Simulation summary

| compound | space group | case | theory | remark | result | experimental value |
|---|---|---|---|---|---|---|
| wurtzite InP | - | (0001) in-plane biaxial strain of +2%, no out-of-plane cell relaxation | GFN1-xTB (tight binding) | - | energy relative to the unstrained cell 9.833 meV/atom; mean in-plane stress, positive in tension 2.837 GPa | - |
| BiCl3 | C2/m | - | PBE+D3(BJ) | without LO-TO splitting | highest zone-center phonon frequency 240 cm⁻¹ | - |
| CoS2 | Pa-3 | - | DFT (PBEsol) | - | density 5.180 g/cm³; mean distance to the nearest neighbour 2.219 Å; lattice constant a 5.404 Å; mean distance from the Co site to its 6 nearest neighbours 2.253 Å | density 4.8213 g/cm³ (300 K), a = 5.535 Å |
| Co3Pd | C2/m | +1.5% biaxial strain in the (001) plane | optB88-vdW | - | net magnetic moment 1.35 μB per atom | - |
| GeHfO4 | P321 | under 0.5 GPa | SCAN | doubtful | hole mass (harmonic mean over directions) 3.664 m_e | - |
| Ni2AuAg | Pmm2 | - | MACE-MPA-0 (machine-learned potential) | - | formation energy 0.24 eV per atom | - |
| InGaSb2 | P4/mmm | - | DFT (r2SCAN) | - | density of states within about 0.2 eV of the Fermi level 0.455 states/eV per atom; mean Fermi velocity 9.613 10⁵ m/s | - |
| HfMoN2 | P-3m1 | biaxial ε∥ = +1%, (0001) plane | DFT (PBEsol) | - | mean Fermi velocity 3.868 10⁵ m/s | - |
| AsB4InSb4 | R3m | - | MACE-MPA-0 (machine-learned potential) | - | bulk modulus 54 GPa | - |
| Al2B2N3P | Pmm2 | - | DFT (LDA) | - | density 3.306 g/cm³; mean distance to the nearest neighbour 1.727 Å; lattice constant a 2.781 Å; lattice constant b 2.969 Å; lattice constant c 9.039 Å; mean distance from the B site to its 4 nearest neighbours 1.718 Å | - |
| RuNbO4 | Cmmm | +0.8% biaxial strain in the (100) plane | DFT (PBE) | - | lattice constant a 6.666 Å; lattice constant b 6.785 Å; lattice constant c 3.071 Å; density 6.169 g/cm³; mean distance to the nearest neighbour 2.016 Å; shortest distance from O to its first shell of neighbours 2.004 Å | - |
| Ta3Si3C5 | Cm | +2% biaxial strain in the (001) plane | DFT (PBEsol) | - | calculated band gap 0.00 eV | - |
| BiLa2 | I4/mmm | biaxial ε∥ = +0.75%, (001) plane | DFT (PBE) | - | density of states within about 0.2 eV of the Fermi level 1.343 states/eV per atom | - |
| BaSr2Ti3O9 | P4/mmm | -0.8% biaxial strain in the (001) plane | DFT (PBEsol) | - | volume 11.9 Å³ per atom | - |
| AgCoF4 | P2_13 | - | PBE+U | - | lattice constant a 7.231 Å | - |
| AuF4Na | I4/mcm | - | DFT (PBEsol) | - | volume 13.8 Å³ per atom | volume 13.90 Å³/atom (diffraction) |